Crystal	Symmetry	System	Functional	Remark	Result	expt.
rocksalt HfC	Fm-3m	-	r2SCAN meta-GGA	without LO-TO splitting	highest Γ-point phonon frequency 422 cm⁻¹	-
InGaSSe	-	sheet, biaxially strained in plane by -0.5%	DFT-LDA	-	electron band mass 0.19 m_0	-
BaSc2HfO6	I-42m	on the lattice of BaAl2HfO6	DFT (PBEsol)	-	hole eff. mass (directional harmonic avg.) 1.061 m_0	-
wurtzite LiCl	-	(0001) in-plane biaxial strain of -2.4%	DFT (PBEsol)	without LO-TO splitting	highest Γ-point phonon frequency 400 cm⁻¹	LiCl (Fm-3m): highest zone-centre phonon = 201 cm⁻¹ (film, far-infrared transmission)
YGa2	P6/mmm	-1.5% strain applied along the [0001] axis	r2SCAN meta-GGA	-	c-axis length 4.079 angstrom; density 6.146 g/cm³; mean nearest-neighbour distance 2.662 angstrom; average Poisson strain 0.174 %	unstrained YGa2 (P6/mmm): a = 4.217, c = 4.111 Å (diffraction)
AlBP2	P3m1	-	PET-OMat-S+D3(BJ) (machine-learned potential)	-	heat of formation -0.23 eV/atom	-
Pb3Zn3S2Se4	P4mm	-	r2SCAN meta-GGA	-	mean atomic volume 24.4 Å³ per atom	-
β-BiI	-	(100) in-plane biaxial strain of +2.4%	r2SCAN+D3(BJ)	-	mean atomic volume 42.0 Å³ per atom	unstrained BiI (C2/m): volume = 39.78 Å³/atom (diffraction)
VN	P63/mmc	-1% biaxial strain in the (0001) plane	r2SCAN meta-GGA	-	cell length a 2.721 angstrom; c-axis length 5.294 angstrom; density 6.353 g/cm³; mean nearest-neighbour distance 2.054 angstrom; shortest V–neighbor distance in the first coordination shell 2.054 angstrom; longest V–X distance (X = first-shell neighbor) 2.054 angstrom	unstrained VN (cubic, Fm-3m): density = 6.04 g/cm³
NbSiO4	I-4m2	-	DFT-LDA	-	density 4.786 g/cm³; mean nearest-neighbour distance 1.808 angstrom; cell length a 3.635 angstrom; c-axis length 9.717 angstrom; average of the 6 shortest interatomic distances from the Si site 1.808 angstrom	-
PbSe	-	sheet, +1% uniaxial strain in its plane, at right angles to a shortest lattice vector, other dimensions held	DFT-LDA	-	ionization potential 4.63 eV	-
TlLi3H8N4	I-4	-	PET-OMAD-S (machine-learned potential)	-	mean atomic volume 10.4 Å³ per atom	-
ZrTiSn2S8	-	sheet, +1.5% biaxial strain in its plane	DFT (PBE)	-	energy difference ΔE with respect to the unstrained lattice 3.616 meV/atom; average in-plane stress (tensile positive) 1.157 N/m	-
ScSbI6	R3	-	PBE+D3(BJ)	-	hole eff. mass (directional harmonic avg.) 0.964 m_0	-
BaSrHf2O6	I-42m	(110) in-plane biaxial strain of -1%	PET-OMAD-S (machine-learned potential)	-	mean atomic volume 13.7 Å³ per atom	-
3C-SiC	-	(001) in-plane biaxial strain of -1%	PBE0@PBE	-	calculated VBM–CBM gap 2.79 eV	unstrained SiC (3C, F-43m): band gap = 2.3 eV (indirect)
Ba2ZrTiS6	P-3m1	-	DFT (PBEsol)	-	heat of formation -1.79 eV/atom	-
tetragonal NaNbO3	P4/mbm	(100) in-plane biaxial strain of +1%	WC	-	calculated VBM–CBM gap 1.61 eV	unstrained NaNbO3 (Pbcm): band gap = 3.28 eV (approximate)
SnSSe	P3m1	-	PBE+D3(BJ)	-	mean atomic volume 24.0 Å³ per atom	-
TiMo2NbCo8	P3m1	-	SevenNet-l3i5 (machine-learned potential)	-	heat of formation -0.20 eV/atom	-
MgCdSiGeO6	R3	(0001) in-plane biaxial strain of +2.25%	MACE-MPA-0 (machine-learned potential)	-	energy difference ΔE with respect to the unstrained lattice 14.08 meV/atom; mean biaxial stress (tension positive) 9.414 GPa	-
RbKRhF6	F-43m	-	DFT (PBEsol)	-	mean atomic volume 16.5 Å³ per atom	-
Hf3ZrN4	C2/m	-1% strain applied along the [001] axis	DFT (PBEsol)	-	mean atomic volume 11.4 Å³ per atom	-
t-HfO2	-	(001) in-plane biaxial strain of +2%	vdW-DF-cx	without LO-TO splitting	highest Γ-point phonon frequency 645 cm⁻¹	unstrained HfO2 (P21/c): highest zone-centre phonon = 773 cm⁻¹ (Raman scattering)
CsCl-type NiAl	-	-2.4% strain along [001], no Poisson relaxation	EAM (force field)	-	lowest q = 0 optical phonon frequency ν_opt (minus sign if imaginary) 335.6 cm⁻¹	-
MoWS4	P-6m2	(0001) in-plane biaxial strain of -0.5%	PBE+D3(BJ)	-	cell length a 3.136 angstrom; c-axis length 12.14 angstrom; density 6.555 g/cm³; mean nearest-neighbour distance 2.400 angstrom; shortest W–neighbor distance in the first coordination shell 2.404 angstrom; longest W–X distance (X = first-shell neighbor) 2.404 angstrom	-
HfSSe	-	sheet	rSCAN	doubtful	electron affinity (EA) 5.01 eV	-
RbInMn2F10	Pmma	-	PBE+U	-	cell length a 7.736 angstrom; cell parameter along the b axis 7.525 angstrom; c-axis length 6.819 angstrom	-
Sn6SSe5	P2/m	-	SevenNet-l3i5 (machine-learned potential)	without LO-TO splitting	highest Γ-point phonon frequency 176 cm⁻¹	-
LuGa2AlO6	R3	-	MACE-MPA-0 (machine-learned potential)	-	lowest q = 0 optical phonon frequency ν_opt (minus sign if imaginary) 137.7 cm⁻¹	-
Cd4SSeTe2	R3m	-	DFT (PBEsol)	doubtful: it includes the strain energy of another functional's geometry	heat of formation -0.42 eV/atom	-
Ge2BiSbS5	R3m	+4.5% uniaxial strain along [1-100]	rev-vdW-DF2	-	average Poisson strain -1.334 %	-